compound; space group; case; functional; volume [Å3/atom]; measured
osbornite (NTi); -; -; RPBE; 9.8; volume = 9.49 Å³/atom (diffraction)
CoFe7; Im-3m, No. 229; (001) biaxial strain, ε = -2%; EAM (force field); 11.5; -
AlO3Sc; I4/mcm, No. 140; -; PBEsol; 9.3; AlO3Sc (Pnma): volume = 9.30 Å³/atom (283 K, diffraction)
As3Ga7PSb3; P1, No. 1; -; PBE; 25.8; -
CoMnPd2; Pmmm, No. 47; -; PBE; 13.9; -
CoRh; P-6m2, No. 187; -; MACE-MPA-0 (machine-learned potential); 12.9; -
O6PbRu2Sn; P4/mmm, No. 123; -; PBEsol; 12.1; -
Cd5Zn5S2Te8; Cm; +2% biaxial strain in the (100) plane; MACE-MPA-0 (machine-learned potential); 32.0; -